HSE06 gives Bi2Ni2HfMg (Fdd2) a calculated widest gap near the Fermi level of 0.233 eV and a calculated gap between filled and empty levels of 0.233 eV.
HSE06 gives ordered Mg0.125Zn0.875O (R3m) a calculated widest gap near the Fermi level of 2.562 eV and a calculated gap between filled and empty levels of 2.562 eV.
r2SCANh predicts that a neutral Cs vacancy in Cs2MgPb (Cmcm) (32-atom cell) has a calculated widest gap near the Fermi level of 0.209 eV, a net spin moment of the cell of 1 μB and a largest spin moment on one atom of 0.119 μB.
mBEEF gives Ca2KO6I (R3) a calculated widest gap near the Fermi level of 3.258 eV and a calculated gap between filled and empty levels of 3.258 eV.
DD-RSH-CAM predicts that epsilon-indium(II) selenide has a calculated widest gap near the Fermi level of 1.427 eV and a calculated gap between filled and empty levels of 1.427 eV. Measurements on it find a band gap of 1.31 eV (4 K, near-band-edge photoluminescence peak).
HSE06 gives Mg3Zn4O7 (Imm2) a calculated widest gap near the Fermi level of 3.341 eV and a calculated gap between filled and empty levels of 3.341 eV.
HSE06 predicts that a neutral missing Br atom (4-fold site) in SrRaBr4 (R-3m) (24 atoms per supercell) has a calculated widest gap near the Fermi level of 3.670 eV, a calculated gap between filled and empty levels of 0.703 eV, a net spin moment of the cell of 1 μB and a largest spin moment on one atom of 0.023 μB.
HISS predicts that Ga4Ba2PSe7 (P2) (far configuration) (remark: doubtful) has a calculated widest gap near the Fermi level of 1.212 eV.
BEEF-vdW predicts that a neutral Al vacancy (site 1 of 7) in Al7P3As4 (R3m) (56-atom cell) (remark: doubtful: the moment doesn't fit the electron count, so bands are partly filled on this k-mesh) has a calculated widest gap near the Fermi level of 0.883 eV and a calculated gap between filled and empty levels of 0.000 eV.
HSE06 gives O substituting for F in MnTiF6 (Fm-3m) (1 in 24) a calculated widest gap near the Fermi level of 2.375 eV, a calculated gap between filled and empty levels of 2.375 eV, a net spin moment of the cell of 19 μB and a largest spin moment on one atom of 4.458 μB.
HLE16 predicts that MoWSe2Te2 (Pmm2) has a calculated widest gap near the Fermi level of 0.861 eV and a calculated gap between filled and empty levels of 0.861 eV.
TM gives In4GaAl3Sb8 (Cm) a calculated widest gap near the Fermi level of 0.512 eV and a calculated gap between filled and empty levels of 0.512 eV.